crystal & symmetry & system & experiment & method & remark & ω$_{max}$(Γ) [1/cm] \\
\hline
Ba5Se4Te & I4/m & on the lattice of Sr5Se4Te & - & HSE & without LO-TO splitting & 176 \\
Ba4SbCl5 & Immm & - & - & r²SCAN & without LO-TO splitting & 179 \\
PbGe8Si3 & P3m1 & +0.75% shear strain between [1-100] and [11-20] & - & GGA-PBEsol & without LO-TO splitting & 378 \\
Mn$_{6}$GaSn$_{2}$Si$_{3}$ & Cmmm, No. 65 & at 8 GPa & - & MACE-MPA-0 (machine-learned potential) & doubtful: it relaxed to a cell whose proportions differ from the given one's by over 8%; without LO-TO splitting & 315 \\
TaNb$_{2}$N$_{3}$ & P4/mmm, No. 123 & - & - & MACE-MPA-0 (machine-learned potential) & without LO-TO splitting & 436 \\
AuHg$_{2}$AlS$_{4}$ & I$\bar{4}$2m, No. 121 & on the lattice of AgHg2AlS4 & - & HSE & without LO-TO splitting & 412 \\
Cs$_{2}$YbCl$_{4}$ & I4/mmm, No. 139 & +1.5% biaxial strain in the (001) plane, other dimensions held & - & r²SCAN & without LO-TO splitting & 224 \\
kesterite-type MgCu$_{2}$SnSe$_{4}$ & - & +3% shear strain between [110] and [001] & - & SevenNet-0 (machine-learned potential) & without LO-TO splitting & 256 \\
La$_{4}$Mg$_{3}$Ga & R$\bar{3}$m, No. 166 & - & - & PET-OMAD-S (machine-learned potential) & without LO-TO splitting & 200 \\
OsCu$_{5}$ & Cmmm, No. 65 & on the lattice of OsPt5 & - & HSE & without LO-TO splitting & 152 \\
Zr$_{3}$S$_{3}$SeTe$_{2}$ & Cm, No. 8 & +3% biaxial strain in the (001) plane & - & rVV10 & without LO-TO splitting & 303 \\
ordered In$_{0.25}$Ga$_{0.75}$P & P3m1, No. 156 & - & - & r2SCAN+D3(BJ) & without LO-TO splitting & 391 \\
NbW$_{4}$Mo & C2/m, No. 12 & - & - & PET-OMAD-S (machine-learned potential) & without LO-TO splitting & 261 \\
CSi$_{3}$ & Cm, No. 8 & - & - & PET-MAD-S 1.6 (machine-learned potential) & without LO-TO splitting & 747 \\
Rh$_{5}$Pb$_{3}$ & Cmmm, No. 65 & - & - & PET-OMat-S (machine-learned potential) & without LO-TO splitting & 187 \\
chalcopyrite CuInS$_{2}$ & - & - & highest zone-centre phonon = 328 cm⁻¹ (infrared spectroscopy) & LDA & without LO-TO splitting & 332 \\
chalcopyrite ZnSiP$_{2}$ & I$\bar{4}$2d, No. 122 & - & highest zone-centre phonon = 494 cm⁻¹ (optical phonon spectroscopy) & r2SCAN+D3(BJ)-ATM & without LO-TO splitting & 495 \\
TaNbN & P4/nmm & - & - & HSE & without LO-TO splitting & 591 \\
Si$_{5}$C$_{3}$ & R3m, No. 160 & +1% uniaxial strain along [0001] & - & MACE-MPA-0 (machine-learned potential) & without LO-TO splitting & 664 \\
Sc$_{6}$CuAuIn$_{4}$ & I4/mmm, No. 139 & +1.5% biaxial strain in the (001) plane & - & GGA-PBEsol & without LO-TO splitting & 244 \\
Ca2RhCuGa & Imm2 & at 2 GPa & - & HSE & without LO-TO splitting & 239 \\
L12 Pt$_{3}$Ag & - & +2% uniaxial strain along [110] & - & r²SCAN & without LO-TO splitting & 199 \\
Al$_{7}$N$_{2}$P$_{4}$As & R3m, No. 160 & on the lattice of Ga7N2P4As & - & GGA-PBEsol & without LO-TO splitting & 706 \\
BaSnN$_{2}$ & P4/nmm, No. 129 & on the lattice of BaTiN2 & - & SevenNet-0 (machine-learned potential) & without LO-TO splitting & 628 \\
Hf$_{4}$InPC$_{2}$ & P$\bar{6}$m2, No. 187 & - & - & r²SCAN & without LO-TO splitting & 553 \\
Ag$_{2}$CuGeTe$_{4}$ & I$\bar{4}$2m, No. 121 & - & - & GGA-PBEsol & without LO-TO splitting & 205 \\
zinc-blende CoN & - & -1.5% uniaxial strain along [110] & - & GGA-PBEsol & without LO-TO splitting & 647 \\
α-oxygen (O) & - & at 3 GPa & - & r2SCAN+D3(BJ) & without LO-TO splitting & 1646 \\
Cs$_{2}$TaOCl$_{5}$ & I4mm, No. 107 & - & - & HSE & without LO-TO splitting & 954 \\
LuInSe2 & R3m & -0.5% biaxial strain in the (0001) plane & - & GGA-PBEsol & without LO-TO splitting & 166 \\
RuAg$_{3}$ & P$\bar{6}$m2, No. 187 & - & - & GGA-PBEsol & without LO-TO splitting & 201 \\
Ta$_{2}$CuAl$_{3}$ & R$\bar{3}$m, No. 166 & - & - & GGA-PBEsol & without LO-TO splitting & 551 \\